DFT results

| compound | space group | system | functional | remark | result | measured |
|---|---|---|---|---|---|---|
| Gd3Pt4Ge6 | No. 11 | - | PBE+U | - | magnetization M 0.0 Bohr magnetons per atom | - |
| ordered Zr0.25Ti0.75O2 | No. 10 | -1% biaxial strain in the (010) plane | rigid-ion Morse (force field) | - | V/N 11 Å3/atom | - |
| Co2NiCu3 | No. 164 | - | EAM (force field) | - | Voigt–Reuss–Hill shear modulus 60.94 GPa; Young's modulus (Voigt–Reuss–Hill average) 160.5 GPa; elastic stiffness c11 258.4 GPa; elastic stiffness c12 107.5 GPa; elastic stiffness c13 80.83 GPa; elastic stiffness c33 258.1 GPa | - |
| SnSi2Ge3 | No. 156 | +3% biaxial strain in the (0001) plane | LDA | - | D(E) averaged from about 0.2 eV below to about 0.2 eV above EF 0.048 states/eV per atom | - |
| Ga2AlB3N6 | No. 38 | at 3 GPa | PBE+D3(BJ) | - | V/N 11 Å3/atom | - |
| Mn2Te3 | No. 167 | - | MACE-MPA-0 (machine-learned potential) | - | V/N 26 Å3/atom | - |
| Mo2Se3Te | P3m1 | -1.5% uniaxial strain along [11-20] | PBE+D3(BJ) | without LO-TO splitting | highest phonon wavenumber at q = 0 (without LO–TO splitting) 344 1/cm | - |
| CaB6 | No. 221 | - | PET-OMAD-S (machine-learned potential) | - | Voigt–Reuss–Hill shear modulus 73.48 GPa; Young's modulus (Voigt–Reuss–Hill average) 188.0 GPa; elastic stiffness c11 403.9 GPa; elastic stiffness c12 10.95 GPa; elastic stiffness c44 32.54 GPa; Poisson's ratio (Voigt–Reuss–Hill average) 0.279 | Young's modulus = 451 GPa (CaB6 type) |
| ZrTi2N3 | No. 164 | +1.5% biaxial strain in the (0001) plane | PBE | - | calculated energy band gap 0.0 eV | - |
| RbFeBO3 | No. 19 | - | r2SCAN | - | calculated gap between occupied and unoccupied bands at the sampled k-points (may overestimate the band gap, reported as 0 below 0.1 eV) 0.97 eV | - |
| NbPt2Se6 | No. 164 | +3.6% shear strain between [1-100] and [0001] | GFN1-xTB (tight binding) | - | D(E) averaged from about 0.2 eV below to about 0.2 eV above EF 1.006 states/eV per atom; E_strained − E_unstrained -15.26 meV/atom; τ -0.134 GPa | - |
| MoSSe | No. 187 | - | SevenNet-l3i5 (machine-learned potential) | doubtful: it includes the strain energy of another functional's geometry | formation energy per atom -0.8 eV/atom | - |
| Ga5N4As | No. 160 | - | PET-OMat-S (machine-learned potential) | - | lowest zone-centre optic mode frequency (negative when imaginary) 57.76 1/cm | - |
| TaS2 | - | 2D form, on the lattice of TaSe2 | r2SCAN | - | D(E) averaged from about 0.2 eV below to about 0.2 eV above EF 0.632 states/eV per atom | - |
| TiNbCN | No. 187 | - | PET-MAD-S 1.6 (machine-learned potential) | - | bulk modulus B0 198 GPa | - |
| Rb4PF | No. 187 | - | RPBE | - | directionally averaged hole effective mass (harmonic mean) 1.990 m0 | - |
| Zr2CoCu | No. 6 | +0.75% uniaxial strain along [001] | SevenNet-l3i5 (machine-learned potential) | - | V/N 17 Å3/atom | - |
| rutile HfO2 | P42/mnm | -3% biaxial strain in the (001) plane | LDA | - | V/N 12 Å3/atom | unstrained HfO2 (P21/c): volume = 11.53 Å³/atom (diffraction) |
| KBiHf2O6 | No. 38 | - | r2SCAN | - | directionally averaged hole effective mass (harmonic mean) 1.753 m0 | - |
| Sr3ZnFe2O6 | No. 123 | - | LDA | - | V/N 12 Å3/atom | - |
| CdSnN2 | No. 115 | - | PET-OMat-S (machine-learned potential) | - | elastic stiffness c44 69.10 GPa; Poisson's ratio (Voigt–Reuss–Hill average) 0.309; polycrystalline longitudinal sound velocity 5.254 km s⁻¹; polycrystalline transverse sound velocity 2.760 km s⁻¹; elastic-constant Debye temperature TD 364.2 K | - |
| TlNiO2 | No. 194 | - | r2SCAN | - | magnetization M 0.3 Bohr magnetons per atom | - |
| ordered Sn0.125Ge0.875Se | No. 8 | +1.6% biaxial strain in the (001) plane | GLLB-SC | doubtful: the k-points may have missed a band edge, or a crossing of bands | effective mass of electrons 0.62 m0 | - |
| B2AsPO8 | No. 82 | - | LDA+U | - | effective mass of electrons 1.61 m0 | - |